First-principles data

r2SCAN+U gives BaCaO9P2V [P2_1/c] (remark: the magnetic order is undecided) a net magnetic moment of 0.1 μB per atom.

r2SCAN+rVV10 predicts that Rb5TlSe4 [Pmmn] has a computed band gap of 1.6 eV.

r2SCAN predicts that a H-lanthanum borate(11-1) slab [P2_1/m] has a surface energy of 0.6 J/m².

HSE06 gives InMn4O24Sb4Sr7 [P1] a formation energy of -2.2 eV per atom.

r2SCAN predicts that an Au2HfZn(331) slab [Fm-3m] has a surface energy of 1.4 J/m².

band alignment in G0W0 (on r2SCAN's bands) gives the (100) surface of lanthanum lutetium oxide (LaLuO3) [Pnma] an ionisation energy by G0W0 of 6.98 eV, an electron affinity by G0W0 of -1.04 eV, a margin for making hydrogen at pH 7 by G0W0 of 5.06 eV, a margin for making oxygen at pH 7 by G0W0 of 1.72 eV and a limiting margin for splitting neutral water by G0W0 at the most stable face of 1.72 eV.

r2SCAN predicts that the (101) surface of Na2ZnSiS4 [I-4] has a surface energy of 0.4 J/m².

an optimally tuned hybrid (PBE-based) predicts that N4Sr3W [Pmn2_1] has a tuned share of exact exchange at short range of 15.3 % and a spread of the Wannier function that it's tuned on of 2.03 Å².

r2SCAN+rVV10, against HSE06's band edges predicts that N(O) in Al2O5Sr2 [Ima2] has a defect's deepest level, from the nearer band edge of 1.97 eV, a defect's acceptor level, above the valence-band top of 1.97 eV and a peak energy of the acceptor's emission of 1.31 eV.

r2SCAN+rVV10 gives In2OSc4 [I4/mmm] a volume of 20 Å³ per atom.

r2SCAN predicts that the (112) surface of PaZrCo [P4/mbm] (no spin) has a work function of 3.5 eV.

r2SCAN predicts that Al3Ga3Nb2 [P-4m2] has a volume of 16 Å³ per atom.

r2SCAN gives an In2SSc2(10-17) slab [R-3m] a work function of 3.7 eV.

r2SCAN predicts that the (101) surface of Ta6V3Ni3C2 [Imm2] (remark: on the Ta side of (101), N next to Ta and V, H to V) has a barrier to splitting adsorbed NH3 in r2SCAN of 0.43 eV and a transition-state energy for splitting NH3 in r2SCAN of -0.866 eV.

r2SCAN gives a CaHf4O12Sr3(10-1) slab [Pm] a surface energy of 1.3 J/m².

BEEF-vdW, on RPBE's structures predicts that an Al2VZn(112) slab [I4/mmm] (slab: large) has an adsorption energy of H by BEEF-vdW of -0.33 eV, an adsorption energy of OH by BEEF-vdW of -1.12 eV and an adsorption energy of H less that of OH by BEEF-vdW of 0.79 eV.

r2SCAN gives CInTi3 [Cmcm] (no spin) a density of 5.81 g/cm³, a cohesive energy of 5.41 eV/atom and a states at Fermi level of 0.725 per eV per atom.

r2SCAN predicts that tetragonal tungsten disilicide has a volume of 13 Å³ per atom. In experiments on it, the volume is 13.48 Å³/atom (diffraction).

r2SCAN predicts that Co11Ge5Mn4 [I4/m] has a largest atomic moment of 3.32 μB, a magnetisation of 1.36 T, a size of the spin polarisation at Fermi level of 100 % and a lead of parallel spins over the best other order of 131 meV per magnetic atom.

HSE06 predicts that LSO (Lu2SiO5) [C2/c] has a net magnetic moment of 0.0 μB per atom.

r2SCAN predicts that Pd7ScSi2 [I4/mmm] has a shear modulus of 57 GPa and a Young's modulus of 155 GPa.

r2SCAN gives HfMoP [P-62m] a shear modulus of 129 GPa and a Young's modulus of 322 GPa.

r2SCAN gives a Ba2FNbO9P2(11-1) slab [P1] a surface energy of 0.5 J/m².

HSE06 gives K3TaTe4 [Pnma] a computed band gap of 2.1 eV.

r2SCAN gives GdNiO3 [Pnma] a shear modulus of 84 GPa and a Young's modulus of 220 GPa.

r2SCAN gives MgCd3O4 [P-43m] a net magnetic moment of 0.0 μB per atom.

r2SCAN+rVV10 predicts that EuGe2-type strontium digermanide has a formation energy of -0.6 eV per atom.

r2SCAN+U predicts that interstitial O in rock-salt CrN [Fm-3m] has a binding energy of one added O atom of -1.48 eV, a volume that one added O atom takes up of 10.7 Å³ and a change of the cell's net moment with one O atom added of 0.00 μB.

r2SCAN gives zirconium dialuminide (ZrAl2) [Fd-3m] a density of 4.58 g/cm³, an energy above competing phases of -53 meV/atom, a cohesive energy of 4.90 eV/atom and a states at Fermi level of 0.21 per eV per atom. Measurements on ZrAl2 (P63/mmc) find a density of 4.561 g/cm³ (X-ray density).

r2SCAN+U gives a CrO6TbTe(10-12) slab [P-31c] (remark: 4f levels left out) an ionization potential of 5.3 eV.

r2SCAN gives an Al10CoRh3(0001) slab [P6_3/mmc] (no spin) a work function of 3.8 eV.

r2SCAN+rVV10 gives tetraarsenic tetraselenide (As4Se4) [P2_1/c] a shear modulus of 8 GPa and a Young's modulus of 21 GPa. When As4Se4 (amorphous) is measured, the Young's modulus is 12.96 GPa.